Calculated properties

compound & space group & case & functional & remark & calculated band gap [eV] & observed \\
\hline
AlGaN2 & P-4m2 & - & GGA-PBE & - & 2.56 & - \\
rock-salt SrTe & Fm-3m & - & HSE06@PBE & - & 2.39 & smallest direct gap 3.6 eV (optical spectroscopy) \\
fluorite-type LuH$_2$ & - & (001) in-plane biaxial strain of +2.25%, no out-of-plane cell relaxation & vdW-DF-cx & - & 0.00 & unstrained LuH2 (cubic fluorite, Fm-3m): band gap 0 eV (metallic, no gap) \\
CsSnAs & P6$_3$mc & - & PBE0@PBE & doubtful: the step to a band edge, which was taken from another method's bands, may not hold here & 0.74 & - \\
NaSbF6 & Fm-3m & at 1.5 GPa & rev-vdW-DF2 & - & 5.25 & - \\
TiAl & P2/m & - & WC & - & 0.00 & TiAl (P4/mmm): band gap 0 eV (metallic, no gap) \\
zinc-blende ZnS & F-43m & - & GGA-PBE & - & 2.01 & band gap 3.85 eV (zincblende, 19 K, measured value quoted from literature) \\
BeZnS$_2$ & R3m & - & GGA-PBEsol & - & 2.69 & - \\
half-Heusler TiCoSb & F-43m & - & GW (G0W0@PBE) & - & 1.44 & - \\
zinc-blende BAs & - & - & GGA-PBEsol & - & 1.09 & band gap 1.82 eV (zincblende) \\
Ru2CuAl & I-4m2 & on the lattice of Ag2CuAl & LDA & - & 0.00 & - \\
MgZnSe2 & P3m1 & - & HSE06@PBE & - & 2.64 & - \\
cubic Laves phase NaAu$_2$ & - & - & WC & - & 0.00 & - \\
TiSiO4 & I-4m2 & +2.4% uniaxial strain along [110] & GW (G0W0@PBE) & - & 4.05 & - \\
CsSn & Cmcm & - & LDA & - & 0.00 & - \\
RbLaSe2 & R-3m, no. 166 & with the lattice vectors of RbLaS2 & HSEsol & - & 2.70 & - \\
ordered Hf$_{0.25}$Zr$_{0.25}$Ti$_{0.5}$N & P4/mmm & - & r²SCAN & - & 0.00 & - \\
CsAu & Pm-3m & +2.4% biaxial strain parallel to (110) & GW (G0W0@PBE) & - & 1.94 & unstrained CsAu (Pm-3m): optical gap 2.6 eV (optical absorption) \\
beta-cristobalite SiO$_2$ & I-42d & at 2 GPa & mBJ & - & 9.20 & SiO2 (amorphous, fused silica) at ambient pressure: band gap 9.0 eV (298 K) \\
full-Heusler LuPd$_2$Sn & - & - & WC & - & 0.00 & band gap 0 eV (BiF3 type, a metal, no gap) \\
Ge3Si & P3m1 & -4.5% biaxial strain in the (0001) plane, other dimensions held & PBEsol0 & - & 0.98 & - \\
ordered Zn$_{0.5}$Hg$_{0.5}$Se & P3m1 & - & HSE06+D3(BJ) & - & 0.78 & - \\
ordered Mg$_{0.5}$Zn$_{0.5}$O & P4/mmm & +1.2% biaxial strain parallel to (001) & HSE06@PBE & - & 3.34 & Mg0.5Zn0.5O (alloy): band gap 4.5 eV (film) \\
γ-CuTi-type TiAg & - & +1.5% biaxial strain parallel to (001) & PBE+rVV10L & - & 0.00 & - \\
rock-salt MgS & Fm-3m & +2% biaxial strain in the (001) plane, other dimensions held & HSE06@PBE & - & 3.71 & - \\
TiRhSb & F-43m & constrained to the TiCoSb lattice & LDA & - & 0.82 & - \\
cubic Na$_3$Sb & - & - & HSE & - & 1.14 & Na3Sb (α, P63/mmc): band gap 1.1 eV \\
Al$_3$PAs$_2$ & P3m1 & +2% biaxial strain parallel to (10-10) & LDA & - & 1.08 & - \\
zinc-blende CdTe & - & -1.5% biaxial strain parallel to (001) & WC & - & 0.63 & unstrained CdTe (zinc blende, F-43m): band gap 1.5 eV \\
zinc-blende AlP & - & - & r²SCAN & - & 1.94 & band gap 2.52 eV (zincblende, 300 K, indirect) \\
Sc$_2$InN$_3$ & Immm & - & LDA & - & 1.00 & - \\
antifluorite Li2Se & Fm-3m & +1.5% biaxial strain in the (001) plane, other dimensions held & GLLB-SC & - & 5.23 & - \\